Ir2Co2PtAl5 (P-1), Si substituting for Al (next to 6 Al, 3 Co, 4 Ir and 1 Pt), 1 in 15
functional: DFT-PBEsol
substitution energy E$_{sub}$: 0.39 eV

orthorhombic Bi1 Cd1 Sb1 Sn1 (I2$_1$2$_1$2$_1$)
functional: BEEF-vdW
remark: doubtful: it includes the strain energy of another functional's geometry
alloy formation enthalpy from the I$\bar{4}$2d parent compounds CdSnBi$_2$ and CdSnSb$_2$: 1.077 meV/atom

monoclinic Ir3 Y5 (Cc), point defect Lu$_{\mathrm{Y}}$ (5-fold site), site fraction 1/20
functional: PET-OMAD-S (machine-learned potential)
substitution energy E$_{sub}$: -0.04 eV

trigonal Ba1 Ir1 O6 Rh1 (P312), point defect Li$_{\mathrm{i}}^{0}$, 27-atom simulation cell, with respect to the elemental phases
functional: vdW-DF3-opt1
remark: doubtful: it includes the strain energy of another functional's geometry
formation energy: -2.47 eV

tetragonal Co2 Ga1 Nb2 Sb1 (110) surface (I$\bar{4}$2d), 8.2-Å-thick slab
functional: DFT-PBEsol
surface formation energy: 2.35 J/m^2

monoclinic S1 Se6 Te1 Zr4 (Pm)
functional: DFT (LDA)
remark: doubtful: it includes the strain energy of another functional's geometry
alloy formation enthalpy from the Pmn21 parent compounds Zr$_2$SSe$_3$ and Zr$_2$TeSe$_3$: 0.160 meV/atom

monoclinic Hf2 Ta1 Te6 (C2/m), isolated sheet, number of layers: 2
functional: rev-vdW-DF2
density of electronic states g(E) within roughly 0.2 eV on either side of the Fermi level: 0.459 states/eV per atom

orthorhombic B2 Fe3 Ni1 (Fmm2)
functional: optB86b-vdW
remark: doubtful: it includes the strain energy of another functional's geometry
heat of formation: -0.29 eV atom⁻¹

tetragonal Co2 Pt1 W1 (P4/mmm)
functional: DFT-r2SCAN
a-axis lattice constant: 3.790 angstrom
c: 3.530 angstrom
crystal density: 16.27 g/cm³
mean NN distance: 2.590 angstrom
average bond length from Pt to its 12 closest atoms: 2.620 angstrom

orthorhombic Cu1 O4 Rh1 Zn1 (Imma), point defect Au$_{\mathrm{Zn}}$, site fraction 1/4
functional: optPBE-vdW
substitution energy E$_{sub}$: 3.59 eV

Ga3AlN3P (R3m), C substituting for N, 1 in 12
functional: DFT-r2SCAN
substitution energy E$_{sub}$: 2.95 eV

orthorhombic Hf3 Mn1 N1 (Cmcm)
functional: DFT-r2SCAN
density of electronic states g(E) within roughly 0.4 eV on either side of the Fermi level: 0.799 states/eV per atom
modulus of rigidity (Hill average): 74.78 GPa
E$_{VRH}$: 197.7 GPa
ν$_{VRH}$: 0.322
polycrystalline longitudinal sound velocity: 4.689 km s⁻¹
transverse sound velocity v$_t$ of the polycrystalline aggregate: 2.405 km s⁻¹

Al3 Ba1 Zn1, film with its surfaces parallel to the (100) planes, approx. thickness 13 Å, Mg instead of the outermost Zn
functional: HISS
density of electronic states g(E) within roughly 0.2 eV on either side of the Fermi level: 0.351 states/eV per atom

tetragonal Ba1 Gd2 O5 Pd1 (P4/mbm), point defect Rb$_{\mathrm{Ba}}$, site fraction 1/4
functional: DFT-r2SCAN
computed largest E$_g$ near the Fermi energy: 2.473 eV
computed highest occupied to lowest unoccupied eigenvalue gap: 0.000 eV

Sn5Ge4Si7 (Pm)
functional: DFT (LDA)
heat of formation: 0.14 eV atom⁻¹

orthorhombic Al1 Cu1 Ni1 (Cmcm)
functional: DFT-PBEsol
remark: without LO-TO splitting
highest phonon wavenumber at q = 0 (without LO–TO splitting): 343 1/cm

InGa2As3 (P1), Pb substituting for In, 1 in 6
functional: DFT-PBEsol
remark: doubtful
substitution energy E$_{sub}$: 1.04 eV

PbTi2O5 (Pmmn)
functional: B1WC
computed largest E$_g$ near the Fermi energy: 3.983 eV
computed highest occupied to lowest unoccupied eigenvalue gap: 3.983 eV

cubic Mg2 O4 Zr1 (Fd$\bar{3}$m)
functional: DFT-r2SCAN
a-axis lattice constant: 8.634 angstrom

Sc2Pt9Zn (P4/mmm)
functional: HISS
density of electronic states g(E) within roughly 0.4 eV on either side of the Fermi level: 0.516 states/eV per atom

rhombohedral Ca1 Hf1 O3 (0001) surface (R$\bar{3}$), 10.1-Å-thick slab
functional: DFT-r2SCAN
ionization potential (IP): 4.33 eV

trigonal Ag1 Pd1 S4 V2 (P$\bar{3}$m1), point defect Pd$_{\mathrm{Ag}}^{0}$, 32-atom simulation cell, with respect to the elemental phases
functional: vdW-DF-cx
remark: doubtful: it includes the strain energy of another functional's geometry
formation energy: -0.13 eV

Ca2Pt3PdSi4 (C222), neutral Si interstitial, 30-atom cell, from the pure elements
functional: PET-OMat-S (machine-learned potential)
formation energy: 1.92 eV

monoclinic Br6 Na3 V1 (100) surface (C2), 10.1-Å-thick slab
functional: DFT-r2SCAN
remark: doubtful: the cells may differ in a second way, such as a distortion that only some of them made, so their differences needn't come from the stated change
surface formation energy: 0.17 J/m^2

YScN2 (I41/amd), (001) surface, 7.0 Å film
functional: DFT-HSE06
computed direct band gap: 1.331 eV

Be1 Te2 Zn1, film with its surfaces parallel to the (010) planes, approximately 8 Å in thickness, {11-20}-oriented in the parent hexagonal frame, selenium in place of the outermost tellurium
functional: HISS
ionization potential (IP): 6.36 eV

monoclinic Ir1 Te5 (010) surface (C2/m), 8.1-Å-thick slab
functional: DFT-PBEsol
surface formation energy: 0.66 J/m^2

LaCu10In (Pmmm), neutral Cu vacancy (site 2 of 5), 24-atom cell, from the pure elements
functional: r2SCAN+SOC
formation energy: 1.30 eV

tetragonal Cd1 Se2 Zn1 (I$\bar{4}$2d)
functional: DFT (LDA)
computed largest E$_g$ near the Fermi energy: 0.552 eV
computed highest occupied to lowest unoccupied eigenvalue gap: 0.552 eV
experiment: Cd1 Se2 Zn1 (alloy, F-43m): band gap 2.1 eV (experimental value quoted from Adachi's 2009 compilation)

hexagonal B1 Pt2 (P6$_3$/mmc), point defect Sb$_{\mathrm{Pt}}$, site fraction 1/16
functional: optPBE-vdW
density of electronic states g(E) within roughly 0.4 eV on either side of the Fermi level: 0.388 states/eV per atom

rhombohedral C1 K1 N1 O1 (R3m)
functional: DFT-PBEsol
a-axis lattice constant: 4.131 angstrom
c: 15.88 angstrom

tetragonal Pb2 Se1 Te1 (I4$_1$/amd)
functional: DFT-PBEsol
heat of formation: -0.43 eV atom⁻¹